First-principles data

[PBEsol] ZrTa in Pm-3m, no. 221: B_0 = 141 GPa
[PBE] ZnCdCu2F8 in I422 (remark: doubtful): calculated band gap = 1.09 eV
[SevenNet-l3i5 (machine-learned potential)] LGSe (LiGaSe2) in Ima2, no. 46: B_0 = 33 GPa
[WC] Mn2PtNi5 in Pmmm, no. 47, +2% axial strain along [100] at fixed cross-section: net magnetization = 1.13 μB per atom
[PBEsol] TlGaPAs in Pmm2, no. 25, (001)-plane biaxial strain: +0.75%: unit-cell parameter a = 4.112 Å, b-axis length = 4.154 Å, unit-cell parameter c = 5.838 Å, density ρ = 6.329 g/cm3, nearest-neighbor distance averaged over all atoms = 2.473 Å, smallest first-neighbour distance of thallium = 2.592 Å
[EAM (force field)] TaFe2 in Fd-3m: longitudinal sound speed in the polycrystalline material = 5.295 km s⁻¹, polycrystalline transverse sound velocity = 2.739 km s⁻¹, Debye temperature from elastic constants = 387.9 K
[LAK] Ca2TeO5 in C2/c, no. 15 (remark: doubtful: it includes the strain energy of another functional's geometry): ΔE_f = -2.43 eV atom⁻¹
[GFN1-xTB (tight binding)] InGaAlP3 in Imm2, no. 44, (001)-plane biaxial strain: +2%: energy relative to the unstrained structure = 5.173 meV atom⁻¹, mean biaxial stress (tension positive) = 1.752 GPa
[MACE-MPA-0 (machine-learned potential)] scheelite-type cerium arsenate: stiffness matrix element C44 = 43.28 GPa, Poisson's ratio (Voigt–Reuss–Hill average) = 0.336, longitudinal sound speed in the polycrystalline material = 5.513 km s⁻¹, polycrystalline transverse sound velocity = 2.738 km s⁻¹, Debye temperature from elastic constants = 386.4 K
[LDA] SrHg2 in P6/mmm, no. 191 (remark: doubtful: the pseudopotential, basis or grid may have caused an error): B_0 = 65 GPa
[PET-MAD-S 1.6 (machine-learned potential)] TiSn3O8 in Immm, no. 71, -4.5% [100] uniaxial strain: average volume per atom = 11.5 A^3/atom
[PBE+SOC] nickel selenide (NiSe), sheet, +1% equibiaxial in-plane strain: electronic density of states near the Fermi level (within about 0.2 eV) = 1.233 states/eV per atom
[r2SCAN] fluorite titanium dioxide in Fm-3m, no. 225, pressure: 6 GPa: softest optical mode frequency at q = 0 (negative if unstable) = 119.0 cm-1, ε_∞ (isotropic average) = 8.729, long-wavelength index of refraction (isotropic average) = 2.954, birefringence (n_e − n_o) = 0.000 [expt.: TiO2 (phase not stated) at ambient pressure: refractive index = 2.58; TiO2 (rutile, P42/mnm) at ambient pressure: electronic permittivity = 7.37 (weighted mean over directions), size of the birefringence = 0.287 (visible)]
[PBE+D3(BJ)] ordered W0.25Mo0.75SSe in P3m1, no. 156, -1.5% [11-20] uniaxial strain: mean transverse strain ε_trans = 0.259 %
[rev-vdW-DF2] h-BN in P63/mmc, +2.25% shear strain between [11-20] and [1-100] (remark: doubtful): harmonic average of the effective mass of holes over crystal directions = 0.957 m_e
[r2SCAN] dhcp Al in P63/mmc, started as P63/mmc (remark: doubtful): Fermi velocity averaged over the Fermi surface = 13.57 10⁵ m/s
[HSE06] Ge2Sc2Te5 in P-3m1, no. 164, (0001)-plane biaxial strain: +1%: calculated E_g (direct) = 1.056 eV
[WC] defect chalcopyrite CdGa2S4 in I-4: m_e* = 0.21 m_e [expt.: electron mass = 0.21 m_e (single crystal, along c, 10 K, analysis of measured exciton spectra)]
[MS2] ordered LiTa0.5Nb0.5O3 in I4mm, no. 107: average volume per atom = 12.6 A^3/atom
[PBEsol] LaPb2TaO6 in C2/m: harmonic average of the effective mass of holes over crystal directions = 0.819 m_e
[r²SCAN+rVV10] ZrTaC2 in R-3m, no. 166, +1.2% [0001] uniaxial strain: calculated band gap = 0.00 eV
[PBEsol] Hf2Al3C4 in P63/mmc, +5.4% shear strain between [0001] and [1-100]: electronic density of states near the Fermi level (within about 0.4 eV) = 0.101 states/eV per atom, energy relative to the unstrained structure = 18.52 meV atom⁻¹, shear stress component = 9.482 GPa
[MACE-MPA-0 (machine-learned potential)] WTiO4 in Cmmm, no. 65 (remark: doubtful: it relaxed to a cell whose proportions differ from the given one's by over 8%): average volume per atom = 11.6 A^3/atom
[PBE] Hf2ZrBC2 in P3m1, no. 156, +1% [0001] uniaxial strain: electronic density of states near the Fermi level (within about 0.2 eV) = 0.237 states/eV per atom, energy relative to the unstrained structure = 1.187 meV atom⁻¹, uniaxial normal stress (compression negative) = 2.796 GPa